Calculated properties

We ran r2SCAN on the (001) facet of orthorhombic FeAl5 (space group Pmma) (20.8 Å thick film) and found that its surface energy is 1.35 J/m². We ran r2SCAN on cubic Sr (space group Im-3m) and found that its volume is 55.7 Å³ per atom. In experiments on Sr (Fm-3m), the volume is 56.32 Å³/atom (diffraction). When the (110) facet of orthorhombic Bi2SeO6 (space group Ccce) (5.3 Å thick film) is calculated with r2SCAN, the electron affinity is 3.05 eV. We ran LDA on Mg on the Ti site (MgTi) in C54 TiSi2 (doped with 25% magnesium) (remark: doubtful: the average over energy may be far from the value at the Fermi level itself, and can even change the other way) and found that its density of states within about 0.4 eV of the Fermi level is 0.375 states/eV per atom. When monoclinic Cd2HgZn2S5 (space group Cm) is calculated with PET-OMat-S (machine-learned potential), the shear modulus (Hill average) is 22.33 GPa, the Young's modulus (Hill average) is 59.32 GPa, the highest zone-centre vibration of the computed cell is 301.7 cm⁻¹, the energy of mixing from Hg3Zn2S5 and Cd3Zn2S5 in the Cm structure is 0.254 meV/atom, the Poisson's ratio (Hill average) is 0.328 and the longitudinal speed of sound in a polycrystal is 4.174 km/s. When Mg on the Pt site (MgPt) in trigonal Pt2Al3 (space group P-3m1) (1 of 18 replaced) is calculated with r2SCAN, the substitution energy is 3.28 eV. We ran PBEsol on the (11-20) facet of trigonal Co2PtNiCu4 (space group P3m1) (5.1 Å thick film) and found that its work function is 4.72 eV. We ran r2SCAN on orthorhombic TaMo11Ir4 (space group Immm) (near pair) and found that its density of states within about 0.4 eV of the Fermi level is 0.997 states/eV per atom and its interaction energy of the pair (negative for attraction) is 0.194 eV. We ran HISS+SOC on a (110) film of Sc2PtPd (about 9 Å thick, with Ru for the outermost Pd) and found that its computed band gap is 0.00 eV. When monoclinic Pt5Ag6 (space group C2/m) is calculated with EAM (force field), the lowest optical phonon at the zone centre (negative if imaginary) is 49.32 cm⁻¹. When Te on the Ti site (TeTi) in ilmenite MgTiO3 (1 of 8 replaced) is calculated with HSE06, the lattice constant a is 5.110 Å, the lattice constant c is 13.84 Å, the mean distance from the doped site to its 6 nearest neighbours is 2.122 Å and the change in volume per atom is 2.474 %. We ran r2SCAN on an ultrathin sheet of monoclinic HfTiV2Se8 (space group C2/m) (2-layer slab) and found that its net moment is 0.20 μB per atom. When a neutral Na-on-Sn antisite in Na2MnSnBr6 (space group R3) (40-atom cell) is calculated with r2SCAN+rVV10, the net spin moment of the cell is 19 μB and the largest spin moment on one atom is 4.529 μB. We ran LDA on YVO4 (space group I41/amd) and found that its mean electron mass is 1.04 electron masses. When the (010) facet of monoclinic Ba3Zn2P4 (space group C2/m) (6.5 Å thick film) is calculated with HSE06 (remark: doubtful: the cells may differ in a second way, such as a distortion that only some of them made, so their differences needn't come from the stated change), the electron affinity is 2.81 eV. We ran r2SCAN on hexagonal La3IrNi2Zn3 (space group P-62m) and found that its lattice constant a is 7.237 Å, its lattice constant c is 4.016 Å, its density is 8.409 g/cm³, its mean distance to the nearest neighbour is 2.784 Å and its shortest distance between two atoms is 2.620 Å. We ran PBEsol on the (101) surface of KGaPo2 (space group I4/mcm) (11.0 Å film) and found that its electron affinity is 3.54 eV. When monoclinic BaAl2O4 (space group P21/m) is calculated with r2SCAN (remark: doubtful), the mean electron mass is 1.48 electron masses. We ran PBEsol on trigonal Pt2PdNi3 (space group P3m1) and found that its energy of formation is 0.04 eV per atom. We ran BLYP on Mg on the Ag site (MgAg) in orthorhombic Au2Ag (space group Fddd) (1 of 8 replaced) and found that its density of states within about 0.4 eV of the Fermi level is 0.281 states/eV per atom. We ran r2SCAN on hexagonal diamond Si and found that its volume is 20.2 Å³ per atom. In the lab, Si (Fd-3m) shows a volume of 20.02 Å³/atom (diffraction). We ran r2SCAN on a neutral Fe-on-Al antisite in Fe2Ir4GaAl (space group P4/mmm) (32-atom cell) and found that its density of states within about 0.4 eV of the Fermi level is 0.507 states/eV per atom, its spin polarisation near the Fermi level is -54.89 %, its net spin moment of the cell is 40.37 μB and its largest spin moment on one atom is 3.438 μB. We ran r2SCAN on the (11-20) facet of rhombohedral Ag4Al3 (space group R3m) (5.8 Å thick film) and found that its computed band gap is 0.00 eV. We ran r2SCAN on trigonal Zr3TaW8 (space group P3m1) and found that its density is 14.63 g/cm³, its mean distance to the nearest neighbour is 2.805 Å, its lattice constant a is 5.388 Å, its lattice constant c is 8.693 Å, its mean distance from Ta to its 16 nearest neighbours is 3.168 Å and its mean distance from Zr to its 16 nearest neighbours is 3.182 Å. When a neutral vanadium-on-Te antisite in monoclinic VPt2Se4Te2 (space group C2/m) (27-atom supercell, elemental reference states) is calculated with optB88-vdW (remark: doubtful: it includes the strain energy of another functional's geometry), the defect formation energy is 1.06 eV. We ran r2SCAN+D3(BJ) on In on the Sn site (InSn) in trigonal TiSnTaSe6 (space group P3m1) (1 of 4 replaced) and found that its density of states within about 0.4 eV of the Fermi level is 0.372 states/eV per atom. When trigonal Ba2SrSb2 (space group P-3m1) is calculated with TASK, the hole mass (harmonic mean over directions) is 0.473 m_e. We ran HSE06 on the (100) facet of orthorhombic TiIn2 (space group Cmmm) (8.5 Å thick film) and found that its work function is 4.25 eV. When a neutral S-on-Mo antisite (site 1 of 2) in VMo2NbS8 (space group Cm) (24-atom cell) is calculated with r2SCAN+rVV10, the density of states within about 0.4 eV of the Fermi level is 0.414 states/eV per atom. When the (11-20) surface of Hf3ZrBi2As2 (space group P3m1) (5.9 Å film) is calculated with HSE06, the work function is 4.04 eV. When the (010) surface of CaV2O6 (space group C2/c) (9.8 Å film) is calculated with HSE12, the electron affinity is 3.94 eV. We ran r2SCAN on a slab model of the (001) surface of NbRhPt3 (~8 Å thick ({110} of the parent tetragonal lattice), outermost Nb replaced by V) and found that its density of states within about 0.2 eV of the Fermi level is 0.870 states/eV per atom.